DFT results

When a substitutional phosphorus impurity at the selenium site (next to 3 Pd) in a sheet of PdSnSe3 (1/12 substitution) is calculated with PBEsol, the substitution energy is 0.34 eV.

We ran r2SCAN on a substitutional sodium impurity at the calcium site in trigonal BaCa2MgSi2O8 (space group P-3, trigonal) (1/6 substitution) and found that its calculated largest spacing between adjacent energy levels near the Fermi level is 5.893 eV and its calculated energy of the lowest unoccupied state relative to the highest occupied state is 0.000 eV.

We ran HSE06 on the (010) surface of SnGeSeTe (space group R3m) (8.3 Å film) and found that its calculated minimum direct band gap is 1.132 eV.

We ran SevenNet-0 (machine-learned potential) on orthorhombic LaGa4Al(110) (space group Cmcm, orthorhombic) (8.6 Å thin film) and found that its surface energy per unit area is 0.61 J m⁻².

When tetragonal ZrNbSi2As2 (space group P4mm, tetragonal) is calculated with MS-B86bl, the mean density of states in a window of roughly ±0.4 eV centred on E_F is 0.273 states/eV per atom.

When monoclinic TiSn3S4Te4 (space group C2/m, monoclinic) is calculated with SG4, the mean density of states in a window of roughly ±0.4 eV centred on E_F is 0.404 states/eV per atom.

We ran BEEF-vdW on a substitutional chlorine impurity at the oxygen site in hexagonal Zr5Pb3O (space group P63/mcm, hexagonal) (1/4 substitution) and found that its mean density of states in a window of roughly ±0.4 eV centred on E_F is 0.552 states/eV per atom.

When monoclinic Ta2Mo2C3(001) (space group C2/m, monoclinic) (15.6 Å thin film) is calculated with r2SCAN+SOC, the vacuum work function is 3.89 eV.

When the (110) surface of MgSnN2 (space group I-42d) (8.5 Å film) is calculated with LDA, the calculated band gap is 0.72 eV. In experiments on bulk MgSnN2 (alloy, Fm-3m), the band gap is 2.3 eV.

We ran PBEsol on a substitutional manganese impurity at the hafnium site in tetragonal Hf2AlGe4 (space group P-4m2, tetragonal) (1/8 substitution) and found that its mean density of states in a window of roughly ±0.4 eV centred on E_F is 0.326 states/eV per atom, its spin polarization near the Fermi level is 11.47 %, its net spin magnetisation per cell is 2.007 Bohr magnetons and its maximum spin magnetic moment on a single atom is 2.487 Bohr magnetons.

When orthorhombic Zr2Ti4VN7 (space group Imm2, orthorhombic) is calculated with r2SCAN, the formation energy per atom is -1.77 eV/atom.

We ran MS-B86bl on a neutral vacancy on the nitrogen sublattice (next to 4 Ta) in trigonal ordered Ta1.5Nb0.5CN (space group P3m1, trigonal) (32 atoms per supercell) and found that its mean density of states in a window of roughly ±0.4 eV centred on E_F is 0.477 states/eV per atom.

We ran MEAM (force field) on tetragonal CoPt3 (space group P4/mmm, tetragonal) and found that its average volume per atom is 14.3 Å³ per atom. As measured, CoPt3 (Pm-3m) has a volume of 14.06 Å³/atom (diffraction).

When orthorhombic Be2PN3 (space group Cmc21, orthorhombic) is calculated with r2SCAN-L, the calculated largest spacing between adjacent energy levels near the Fermi level is 5.221 eV and the calculated energy of the lowest unoccupied state relative to the highest occupied state is 5.221 eV.

We ran PET-OMat-S (machine-learned potential) on LaPdCuGa (space group R3m) and found that its average volume per atom is 20.6 Å³ per atom.

We ran PBEsol+DMFT on cubic Ti3In(110) (space group Fm-3m, cubic) (6.9 Å thin film) and found that its calculated band gap is 0.00 eV.